Computed values

With SCAN, we obtain for tetragonal CsAuI₃ perovskite an enthalpy of formation of -0.8 eV atom⁻¹.
Calculations on 3C-AlN with revTPSS yield an enthalpy of formation of -1.4 eV atom⁻¹. In experiments on AlN (hexagonal, P63mc), the formation enthalpy is -318.6 kJ/mol.
Calculations on cubic double perovskite Ba₂YbTaO₆ with r2SCAN+rVV10 yield an enthalpy of formation of -3.5 eV atom⁻¹.
With SCAN, we obtain for FeSi-type PdGa an enthalpy of formation of -0.7 eV atom⁻¹. Experiment gives PdGa (P213) a formation enthalpy of -143 kJ/mol (give or take 0.024, by high-temperature direct synthesis calorimetry).